PBEsol gives Ge5SiN8 [R-3m] a reciprocal of the direction-averaged inverse hole effective mass of 0.744 mₑ.
PBEsol predicts that B2 NiTi [Pm-3m] has a DOS near EF (about ±0.2 eV) of 1.357 states/eV per atom and a Fermi velocity averaged over the Fermi surface of 3.484 10⁵ m/s.
PBE predicts that the Au-Ni-Sn compound AuNiSn2 [P-3m1] has a ρ of 10.12 g/cm3, a mean nearest-neighbour distance of 2.667 Å, a length of lattice vector a of 4.172 Å, a c of 5.368 Å and a mean bond length between the Au site and its 8 nearest neighbours of 2.820 Å. As measured, AuNiSn2 (P-3m1) has a = 4.124, c = 5.292 Å (single crystal, X-ray diffraction).
GLLB-SC predicts that Cd2ZnCl6 [C2/m] (-0.8% biaxial strain in the (010) plane) has a CBM effective mass of 0.43 mₑ.
HSE06@PBE gives ordered Hf0.25Zr0.75O2 [Pmm2] a computed minimum vertical band gap of 6.240 eV.
SevenNet-0 (machine-learned potential) gives Ta2O5 [Pmm2] (+3% biaxial strain in the (001) plane) a V/N of 13.3 Å³ per atom. As measured, unstrained Ta2O5 (Pmmm) has a volume of 12.73 Å³/atom (diffraction).
r²SCAN+D3(BJ) gives Zr3CN2 [C2/m] a DOS near EF (about ±0.4 eV) of 0.263 states/eV per atom.
AM05 predicts that HfZrTiN3 [P3m1] has a DOS near EF (about ±0.2 eV) of 0.334 states/eV per atom.
PBEsol gives Sc5InN6 (scandium indium nitride) [Cmmm] a ΔEf of -1.70 eV per atom.
optB88-vdW gives WReSe4 (tungsten rhenium selenide) [P-6m2] (remark: without LO-TO splitting) a highest Γ-point phonon frequency of 287 cm⁻¹.
r²SCAN gives ordered Ba0.5Ca0.5WO4 [I-4] a length of lattice vector a of 5.469 Å, a c of 11.99 Å, a ρ of 6.230 g/cm3, a mean nearest-neighbour distance of 1.922 Å, a d_min(Ba–first shell) of 2.668 Å and a maximum distance from Ba to its first-shell neighbors of 2.709 Å.
TPSS gives ordered Ta0.5Nb0.5C [P4/mmm] (lattice parameters set to TaNbN2 values) (remark: doubtful) a Fermi velocity averaged over the Fermi surface of 8.882 10⁵ m/s.